| compound | space group | case | method | remark | result | experimental value |
|---|---|---|---|---|---|---|
| Cd₂STe | P3m1 | - | DFT-PBEsol | - | ρ 5.434 g/cm³; avg. NN distance rNN 2.600 Å; cell length a 4.354 Å; cell parameter along the c axis 7.157 Å; mean Cd-site bond distance (CN = 4) 2.679 Å | - |
| NbTaTe₄ | P-6m2 | - | rev-vdW-DF2 | - | DOS near EF (about ±0.2 eV) 0.984 states/eV per atom | - |
| K3Co2Cl7 | I4/mmm | - | PET-OMat-S (machine-learned potential) | without LO-TO splitting | maximum zone-center phonon frequency (no LO-TO splitting) 241 cm-1 | - |
| HfO₈SiSnZr | Pmmm | +4.5% shear deformation between [010] and [100] | HSE06@PBE | - | calculated bandgap energy 3.6 eV | - |
| Mo₂N₄WZr | P-3m1 | -0.5% isotropic strain within the (11-20) plane | DFT-PBE | - | volume per atom 11 Å3/atom | - |
| β-SnSe | Cmcm | - | DFT (LDA) | - | volume per atom 25 Å3/atom | SnSe (Fm-3m): volume = 27.27 Å³/atom (diffraction) |
| GaIn₂P₃ | Cm | -1.5% isotropic strain within the (001) plane | DFT-PBEsol | - | calculated bandgap energy 0.9 eV | - |
| hexagonal lanthanum oxysulfide | - | -1.2% isotropic strain within the (10-10) plane | DFT-PBEsol | - | static relative permittivity 16 | - |
| ZnSiN2 | P-6m2 | at 6 GPa | DFT (LDA) | - | volume per atom 11 Å3/atom | - |
| Ca₂GeN₄Ti | I-4 | -3% uniaxial deformation along [100] | PET-OMAD-S+D3(BJ) (machine-learned potential) | - | energy relative to the unstrained structure -4.085 meV/atom; applied uniaxial stress (σ > 0 for tension) -3.810 GPa | - |
| MoN₃Ti₂ | P-3m1 | - | DFT-PBE | - | volume per atom 10 Å3/atom | - |
| CdNiS₂ | Fd-3m | - | DFT (LDA) | - | ΔHf -0.4 eV/atom | - |